When In4AsP3 in I-42m is calculated with Boltzmann equation in r2SCAN+rVV10, the ratio of κL in the most conductive direction to that in the least conductive at room temperature (Boltzmann transport, r²SCAN) is 1.21, the lattice thermal conductivity along the least conductive direction at room temperature (BTE, r2SCAN) is 29.67 W/mK, the average relative linewidth ⟨Γ/ω⟩ at room temperature from the r2SCAN phonon Boltzmann equation is 0.63 % and the mean phonon thermal conductivity κph at room temperature calculated using r2SCAN with van der Waals corrections is 33.9 W/mK. We ran r2SCAN+rVV10 on Ge2TeSe in R3m and found that its ρ_calc is 5.84 g/cm^3, its energy above the convex hull of competing phases is 53 meV per atom and its cohesive energy Ec is 3.43 eV atom⁻¹. We ran r2SCAN on manganese beryllium germanide (Mn3Be2Ge3) in Cmcm, orthorhombic and found that its ρ_calc is 6.18 g/cm^3, its cohesive energy Ec is 3.52 eV atom⁻¹ and its density of states at the Fermi energy is 0.37 per eV per atom. When Lu3As2Se in Immm, orthorhombic is calculated with r2SCAN+rVV10, the bulk modulus is 91 GPa. We ran phonons alone in r2SCAN, at 300 K on yttrium zirconium nitride (Y2Zr2N3) in C2/m, monoclinic and found that its r2SCAN electron mean free path at room temperature, including any spin-orbit correction is 5.7 nm and its intrinsic (phonon-limited) resistivity ρe-ph at room temperature (r²SCAN plus SOC correction, if any) is 52.63 μΩ cm. We ran r2SCAN+rVV10 on the (110) surface of Ag3SnGe3SiP6 in Fmm2 and found that its surface energy γ is 1.20 J/m2. We ran HSE06 on IrZnAl in I4mm and found that its calculated band gap is 0.00 eV. When rhodium germanide (RhGe) in Cmcm, orthorhombic is calculated with r2SCAN, the net spin moment is 0.00 μ_B/atom. When silver copper gold oxide (Ag3Cu8AuO6) in C2/m, monoclinic (temperature: 600, bands: hse06, carriers: electrons, doping: 19) is calculated with r2SCAN's bands fitted to HSE06's (with spin-orbit coupling), the Eg used (HSE06+SOC) is 1.79 eV. We ran r2SCAN+rVV10 on Cs4Ba3Bi(CO3)4SeF3(103) surface in Pm, monoclinic (remark: may be polar) and found that its surface energy γ is 0.43 J/m2. We ran r2SCAN, intrinsic part, bands filled at 300 K on WAl in P4/nmm and found that its spin-Hall conductivity (SHC) at the r²SCAN level is -114 ħ/e S/cm and its r2SCAN spin Hall conductivity with spin polarization parallel to the spin current is 2 ħ/e S/cm. When hafnium tungsten oxide (HfW2O8) in C2/c, monoclinic (wavelength: 193, thickness: 1200, diameter: 40, bias: 3, gap: HSE06, bands: semilocal) is calculated with AMSET (on r2SCAN's bands), the electron drift mobility in the photodiode is 8.3 cm² V⁻¹ s⁻¹ and the μp in the photodiode is 4.9 cm² V⁻¹ s⁻¹. We ran r2SCAN on Cs5SiBiAs2(10-1) surface in P21/m, monoclinic (remark: perhaps lowered by a distortion) and found that its surface energy γ is 0.10 J/m2. We ran r2SCAN, for the best-conducting or the mean polarisation on potassium boride (KB6) in Pm-3m, cubic and found that its interband onset energy (interband ε₂ = 1, best-conducting or average polarisation) is 0.36 eV and its lowest plasmon energy for the most conductive or the average polarisation is 2.11 eV. We ran PBEsol on V2CrFe in Fm-3m and found that its lowest principal resistivity ρ_min at room temperature (phonon scattering only) is 13.74 μΩ cm, its ratio of the largest to the smallest principal resistivity is 1.00, its phonon-limited electrical resistivity at 77 K from the Ziman formula is 1.12 μΩ cm, its phonon-limited (1/ρ)(dρ/dT) at room temperature is 0.408 % per K, its electron momentum relaxation time at room temperature (Drude model) is 23.8 fs and its ħω_p (PBEsol) is 3.87 eV. When SrSb4Se4 in P-3m1, trigonal is calculated with vdW-DF-cx, the V/N is 28.3 Å³/atom. When iron ruthenium sulfide (Fe2RuS6) in P-3, trigonal is calculated with TASK, the excess of the minimum direct energy gap over Eg (DFT, TASK functional) is 0.07 eV. When silver indium telluride (AgIn5Te8) in P-42m, tetragonal is calculated with strained cells' levels (r2SCAN, without spin-orbit coupling), the DP constant for holes is 2.0 eV. We ran r2SCAN on calcium nitride (Ca12N) in P-3m1, trigonal and found that its ρph(300 K) along the best-conducting direction (r2SCAN) is 16.13 μΩ cm, its r2SCAN electrical resistivity anisotropy ratio (max/min) is 7.31, its phonon-limited resistivity at 77 K from the Ziman formula (r2SCAN) is 3.92 μΩ cm, its temperature coefficient of the phonon-limited resistivity at room temperature in r2SCAN is 0.356 % per K, its Drude relaxation time at room temperature (r2SCAN) is 32.0 fs and its Drude plasma frequency calculated with r2SCAN is 2.60 eV. We ran phonons at Γ and the response to a field (r2SCAN) on Ba2Pb3O8 in C2/m (temperature: 900, bands: hse06, carriers: electrons, doping: 19) and found that its static permittivity entered in the AMSET transport calculation is 11.7 and its effective polar-optical-phonon (POP) energy is 48 meV. We ran r2SCAN on scandium titanium tantalum nitride (Sc7Ti2TaN10) in P2/m, monoclinic and found that its ρ_calc is 5.63 g/cm^3, its energy above the convex hull of competing phases is 32 meV per atom, its cohesive energy Ec is 6.71 eV atom⁻¹ and its density of states at the Fermi energy is 0.25 per eV per atom. We ran Boltzmann transport at a constant relaxation time (r2SCAN's bands fitted to HSE06's, with spin-orbit coupling) on copper molybdenum oxide (Cu2MoO4) in I-4, tetragonal (temperature: 900, bands: hse06, doping: 19) and found that its thermoelectric power from the band structure alone for 10¹⁹ electrons/cm³ at 900 K is -539 μV K⁻¹, its electron conductivity effective mass at 900 K and a carrier concentration of 10¹⁹ cm⁻³ is 2.01 m₀, its n-type complexity factor Nv*K* at 900 K and n = 10¹⁹ cm⁻³ is 1.1, its power factor S²σ at optimal electron doping at 900 K for a relaxation time of 10 fs is 30.6 μW/(cm K²), its (S²σ)_max for electron doping along the highest-PF axis (CRTA, τ = 10 fs, T = 900 K) is 44.8 μW/(cm K²) and its peak σS² along the most favorable axis relative to σS² along the least favorable axis at equal n-type doping (900 K) is 18.1. When barium copper scandium sulfide (BaCuScS3) in Cmcm, orthorhombic is calculated with r2SCAN, the E_f is -1.90 eV atom⁻¹. When the (11-22) surface plane of Zr-Ag compound ZrAg2 in P6/mmm, hexagonal is calculated with r2SCAN, the WF is 3.96 eV. We ran HSE06 on aluminum tungsten oxide (Al6WO12) in P-1, triclinic and found that its E_f is -2.89 eV atom⁻¹. We ran r2SCAN+U on copper nickel oxide (CuNiO2) in Cmmm, orthorhombic and found that its V/N is 9.3 Å³/atom. We ran r2SCAN on the (100) surface of Sr2PbTiO6 in P21/c and found that its surface energy γ is 0.93 J/m2. Measurements on NaBaBi (P-62m) find a volume of 36.16 Å³/atom (diffraction). When the Na-Ba-Bi compound NaBaBi in P-62m, hexagonal is calculated with r2SCAN+rVV10, the V/N is 36.5 Å³/atom. As measured, AgInS2 (chalcopyrite, I-42d) has a band gap of 1.9 eV (direct, at unspecified low temperature, electroreflectance). When AgInS2 in R-3m is calculated with HSE06, the calculated band gap is 1.98 eV. As measured, RhTe2 (Pa-3) has a volume of 22.27 Å³/atom (diffraction). When rhodium telluride (RhTe2) in R-3m, rhombohedral is calculated with r2SCAN, the V/N is 26.4 Å³/atom. We ran Boltzmann equation in the hybrid HSE06 on HfV(BO3)2 in R-3, rhombohedral (temperature: 300, grain: 50) and found that its mean frequency-normalised phonon linewidth at room temperature from HSE06 Boltzmann transport is 1.01 % and its fractional contribution of the wave-like channel to κph at room temperature (BTE, HSE06 force constants) is 1.93 %. We ran r2SCAN on the (201) surface plane of Ti-Pb compound Ti5Pb3 in Cmcm, orthorhombic and found that its WF is 3.91 eV.